Simulation summary

Tl2SeBr6 (I4/m)
functional: DFT-HSE06
calculated band gap: 2.70 eV

HfTe (I41md)
functional: DFT-HSE06
calculated band gap: 0.00 eV

L21 TiFe2Sn
functional: HSEsol
calculated band gap: 1.52 eV

Ti6PdAg (Pm-3)
functional: DFT-HSE06
calculated band gap: 0.00 eV

ordered Ga0.25Al0.75N (P-43m), +0.75% isotropic strain within the (111) plane
functional: DFT-HSE06
calculated band gap: 4.59 eV
measured: Ga0.25Al0.75N (alloy, P63mc): band gap = 5.2 eV (film, doped, 295 K, photoluminescence)

Cs2PbO3 (Cmc21)
functional: TPSSh
calculated band gap: 2.59 eV

La2Au3Si (Pmm2)
functional: rMS-RPBEl
calculated band gap: 0.00 eV

Cu2Ga2STe3 (C2), -1% biaxial strain in the (001) plane
functional: r2SCAN+SOC
calculated band gap: 0.74 eV

Ba2GaNbO6 (Fm-3m)
functional: r2SCAN+D3(BJ)-ATM
calculated band gap: 3.76 eV

Ti3Co2Ir3 (P-62m)
functional: AM05
calculated band gap: 0.00 eV

Ca2Sn3O8 (C2/m), +1% uniaxial strain parallel to [010]
functional: optB88-vdW
calculated band gap: 2.24 eV

Ti3Mo5 (P-4m2)
functional: DFT-HSE06
calculated band gap: 0.00 eV

K3NbSeTe3 (R3m)
functional: r2SCAN0
calculated band gap: 2.59 eV

Sc2Cd (Cmcm), on the lattice of Sc2Zn
functional: SOGGA
calculated band gap: 0.00 eV

Ti2TaGeSi5 (C2)
functional: OFR2
calculated band gap: 0.00 eV

Sc6Lu2InS3 (C2/m)
functional: DFT-HSE06
calculated band gap: 0.00 eV

ZnS (P3m1), +2% biaxial strain in the (11-20) plane
functional: DFT (LDA)
calculated band gap: 1.67 eV
measured: unstrained ZnS (phase not stated): band gap = 3.6 eV (300 K)

Lu3TaN4 (Cmmm)
functional: DFT-HSE06
calculated band gap: 0.00 eV

BaAlGaO4 (P1)
functional: DFT-HSE06
calculated band gap: 5.46 eV

CdCo3Al2 (P4/mmm)
functional: HISS
calculated band gap: 0.00 eV

ordered In0.2Ga0.8Sb (R3m)
functional: DFT-PBEsol
calculated band gap: 0.00 eV

YCo2P2 (Fmmm)
functional: DFT-PBEsol
calculated band gap: 0.00 eV

LaPd4In2 (I4/mmm)
functional: vdW-DF2
calculated band gap: 0.00 eV

Cs2KSbF6 (Fm-3m)
functional: DFT-HSE06
calculated band gap: 5.36 eV

VWPt2 (C2/m)
functional: DFT-HSE06
calculated band gap: 0.00 eV

MgZrPd2 (Fm-3m)
functional: DFT (LDA)
calculated band gap: 0.00 eV

InSb (Cmc21)
functional: DFT-HSE06
calculated band gap: 0.26 eV
measured: InSb (sphalerite, F-43m): band gap = 0.18 eV (at Γ)

half-Heusler ZrPdSn
functional: TASK
calculated band gap: 0.65 eV

ScHfTaO6 (P42nm), +3% uniaxial strain parallel to [100]
functional: GW (G₀W₀@r2SCAN)
calculated band gap: 5.13 eV

In3Ga3AlAs7 (R3m)
functional: DFT-HSE06
calculated band gap: 0.73 eV

ordered Cs0.75Na0.25Au (Pm-3m)
functional: B3PW91
calculated band gap: 1.97 eV

AgBS2 (C2/c), -1% isotropic strain within the (001) plane
functional: r2SCAN+rVV10
calculated band gap: 1.83 eV